First-principles data

With HSE06, we obtain for FeO3 (space group Imma, no. 74) (remark: the magnetic order is undecided) a largest atomic moment of 3.12 μB, a magnetisation of 0.00 T and a lead of parallel spins over the best other order of -25 meV per magnetic atom.

With r2SCAN, we obtain for FeZr (space group Cmcm, no. 63) a largest atomic moment of 2.45 μB, a magnetisation of 0.00 T, a size of the spin polarisation at Fermi level of 0.00 % and a lead of parallel spins over the best other order of -31 meV per magnetic atom.

Calculations on Y2Mo2O7 (space group Fd-3m) with r2SCAN yield a largest atomic moment of 1.14 μB, a magnetisation of 0.34 T, a size of the spin polarisation at Fermi level of 100 % and a lead of parallel spins over the best other order of 30.3 meV per magnetic atom.

Calculations on vanadium monoxide (space group P4_2/mmc, no. 131) with r2SCAN+U yield a largest atomic moment of 1.80 μB, a magnetisation of 0.00 T and a lead of parallel spins over the best other order of -124.1 meV per magnetic atom.

Calculations on Al2NbTe6V (space group P-1, no. 2) with r2SCAN+rVV10 yield a largest atomic moment of 2.19 μB and a lead of parallel spins over the best other order of -55 meV per magnetic atom.

With r2SCAN, we obtain for MnN5Zr3 (space group P2_1/m, no. 11) a largest atomic moment of 3.22 μB, a magnetisation of 0.00 T and a lead of parallel spins over the best other order of -62 meV per magnetic atom.

Calculations on LiMnCoSb (space group F-43m) with r2SCAN yield a largest atomic moment of 3.72 μB, a magnetisation of 0.85 T, a size of the spin polarisation at Fermi level of 100 % and a lead of parallel spins over the best other order of 130.9 meV per magnetic atom.

Calculations on cobalt(III) fluoride (space group C2/m, no. 12) with HSE06 yield a largest atomic moment of 3.17 μB, a magnetisation of 0.00 T and a lead of parallel spins over the best other order of -150 meV per magnetic atom. In the lab, CoF3 (R-3c) shows an ordered moment of 4.4 μB (for Co, 4.2 K).

Calculations on CrFe5Li6Ni3O15 (space group C2/c, no. 15) with r2SCAN+U yield a largest atomic moment of 3.96 μB, a magnetisation of 0.00 T and a lead of parallel spins over the best other order of -105 meV per magnetic atom.

With r2SCAN+rVV10, we obtain for Mg3N2Se2V (space group Pc, no. 7) (remark: the magnetic order is undecided) a largest atomic moment of 1.42 μB and a size of the spin polarisation at Fermi level of 98 %.

With r2SCAN+U, we obtain for Cs31O31Ti8 (space group P1, no. 1) (remark: the magnetic order is undecided) a largest atomic moment of 0.26 μB and a magnetisation of 0.01 T.

With r2SCAN, we obtain for epsilon-diiron nitride (space group P-31m, no. 162) (remark: the magnetic order is undecided) a largest atomic moment of 2.66 μB, a magnetisation of 0.73 T, a size of the spin polarisation at Fermi level of 7 % and a lead of parallel spins over the best other order of -15 meV per magnetic atom. In the lab, Fe2N (Pbcn) shows an ordered moment of 0.06 μB (for Fe, average moment per Fe). In the lab, Fe2N (ζ, Pbcn) shows a saturation moment per atom of 0.033 μB.